Computed values

- Sc3AlO6 (R-3): HSE frequency of the highest optical mode at Γ calculated with the HSE06 hybrid functional, neglecting LO–TO splitting 713 cm^-1, HSE06 integrated intensity of the strongest infrared band 2169 km/mol per formula unit, volume-normalized sum of all IR mode intensities calculated with HSE06 87.76 km/mol per Å³, fraction of the total IR intensity in the strongest line (HSE06) 23 %, ν (strongest IR line, HSE06) 402 cm^-1
- SrIr2O6 (P-31m): HSE frequency of the highest optical mode at Γ calculated with the HSE06 hybrid functional, neglecting LO–TO splitting 700 cm^-1, HSE06 integrated intensity of the strongest infrared band 4708 km/mol per formula unit, volume-normalized sum of all IR mode intensities calculated with HSE06 53.51 km/mol per Å³, fraction of the total IR intensity in the strongest line (HSE06) 70 %, ν (strongest IR line, HSE06) 544 cm^-1
- Cu3AsTe4 (I-42m): HSE frequency of the highest optical mode at Γ calculated with the HSE06 hybrid functional, neglecting LO–TO splitting 220 cm^-1
- ZrSnO3 (R-3): HSE06+D3 frequency of the highest optical mode at Γ calculated with the HSE06 hybrid functional, neglecting LO–TO splitting 689 cm^-1, fraction of the total IR intensity in the strongest line (HSE06) 39 %, HSE06 integrated intensity of the strongest infrared band 2386 km/mol per formula unit, volume-normalized sum of all IR mode intensities calculated with HSE06 74.52 km/mol per Å³
- Sr2CuTeO6 (I4/m): HSE frequency of the highest optical mode at Γ calculated with the HSE06 hybrid functional, neglecting LO–TO splitting 761 cm^-1, HSE06 integrated intensity of the strongest infrared band 1939 km/mol per formula unit, volume-normalized sum of all IR mode intensities calculated with HSE06 53.05 km/mol per Å³, fraction of the total IR intensity in the strongest line (HSE06) 29 % [experiment: highest zone-centre phonon 750.6 cm⁻¹ (polycrystal, 295 K, Raman)]
- orthorhombic GdTiO3: HSE frequency of the highest optical mode at Γ calculated with the HSE06 hybrid functional, neglecting LO–TO splitting 675 cm^-1, HSE06-calculated scattering efficiency S of the strongest Raman band above 50 cm⁻¹ 415.0 10⁻⁹ per cm and steradian, total Raman scattering efficiency above 50 cm⁻¹ (HSE06, LO modes excluded) 1676.0 10⁻⁹ per cm and steradian, integrated intensity of the strongest Raman mode normalized to the total spectral area, calculated with HSE06 25 %, frequency of the highest-intensity Raman-active mode at the HSE06 level 636 cm^-1
- PbSnO4 (I-4): HSE (remark: relaxed again to a c axis 15% longer than its try's) frequency of the highest optical mode at Γ calculated with the HSE06 hybrid functional, neglecting LO–TO splitting 792 cm^-1, HSE06 integrated intensity of the strongest infrared band 1761 km/mol per formula unit, volume-normalized sum of all IR mode intensities calculated with HSE06 27.24 km/mol per Å³, fraction of the total IR intensity in the strongest line (HSE06) 45 %, ν (strongest IR line, HSE06) 717 cm^-1
- GeS (Cmc21): HSE06+D3 frequency of the highest optical mode at Γ calculated with the HSE06 hybrid functional, neglecting LO–TO splitting 310 cm^-1, fraction of the total IR intensity in the strongest line (HSE06) 39 %, HSE06 integrated intensity of the strongest infrared band 418 km/mol per formula unit, volume-normalized sum of all IR mode intensities calculated with HSE06 25.00 km/mol per Å³, ν (strongest IR line, HSE06) 223 cm^-1
- Rb4SnS4 (P-43n): HSE frequency of the highest optical mode at Γ calculated with the HSE06 hybrid functional, neglecting LO–TO splitting 366 cm^-1, Raman scattering efficiency of the strongest peak in the 150–450 cm⁻¹ range (HSE06) 166.9 10⁻⁹ per cm and steradian, HSE06 differential Raman cross section per unit volume summed over all non-LO lines between 150 and 450 cm⁻¹ 359.8 10⁻⁹ per cm and steradian, Raman area ratio A_peak/A_total (strongest peak within 150–450 cm⁻¹ over full spectrum, HSE06) 30 %, dominant Raman peak position (HSE06, 150–450 cm⁻¹ window) 348 cm^-1
- LiGdTe2 (R-3m): HSE frequency of the highest optical mode at Γ calculated with the HSE06 hybrid functional, neglecting LO–TO splitting 205 cm^-1
- NiSb2O4 (P42/mbc): HSE frequency of the highest optical mode at Γ calculated with the HSE06 hybrid functional, neglecting LO–TO splitting 756 cm^-1, HSE06-calculated scattering efficiency S of the strongest Raman band above 50 cm⁻¹ 480.8 10⁻⁹ per cm and steradian, total Raman scattering efficiency above 50 cm⁻¹ (HSE06, LO modes excluded) 1421.7 10⁻⁹ per cm and steradian, integrated intensity of the strongest Raman mode normalized to the total spectral area, calculated with HSE06 34 %, frequency of the highest-intensity Raman-active mode at the HSE06 level 691 cm^-1
- chalcopyrite-type ZnSiP2: HSE frequency of the highest optical mode at Γ calculated with the HSE06 hybrid functional, neglecting LO–TO splitting 499 cm^-1, HSE06 integrated intensity of the strongest infrared band 619 km/mol per formula unit, volume-normalized sum of all IR mode intensities calculated with HSE06 17.54 km/mol per Å³, fraction of the total IR intensity in the strongest line (HSE06) 46 %, ν (strongest IR line, HSE06) 498 cm^-1 [experiment: highest zone-centre phonon 494 cm⁻¹ (optical phonon spectroscopy)]
- Ag2MgGeTe4 (I-42m): HSE frequency of the highest optical mode at Γ calculated with the HSE06 hybrid functional, neglecting LO–TO splitting 252 cm^-1, HSE06 integrated intensity of the strongest infrared band 701 km/mol per formula unit, volume-normalized sum of all IR mode intensities calculated with HSE06 4.50 km/mol per Å³, fraction of the total IR intensity in the strongest line (HSE06) 61 %, ν (strongest IR line, HSE06) 213 cm^-1
- CuCdAlTe3 (Cm): HSE frequency of the highest optical mode at Γ calculated with the HSE06 hybrid functional, neglecting LO–TO splitting 330 cm^-1, HSE06 integrated intensity of the strongest infrared band 308 km/mol per formula unit, volume-normalized sum of all IR mode intensities calculated with HSE06 5.85 km/mol per Å³, fraction of the total IR intensity in the strongest line (HSE06) 29 %
- Ba2MnSi2O7 (P-421m): HSE frequency of the highest optical mode at Γ calculated with the HSE06 hybrid functional, neglecting LO–TO splitting 993 cm^-1, HSE06 integrated intensity of the strongest infrared band 1542 km/mol per formula unit, volume-normalized sum of all IR mode intensities calculated with HSE06 39.04 km/mol per Å³, fraction of the total IR intensity in the strongest line (HSE06) 21 %
- Mn3O2F4 (P4_2/mnm): HSE frequency of the highest optical mode at Γ calculated with the HSE06 hybrid functional, neglecting LO–TO splitting 715 cm^-1, HSE06 integrated intensity of the strongest infrared band 780 km/mol per formula unit, volume-normalized sum of all IR mode intensities calculated with HSE06 33.26 km/mol per Å³, fraction of the total IR intensity in the strongest line (HSE06) 22 %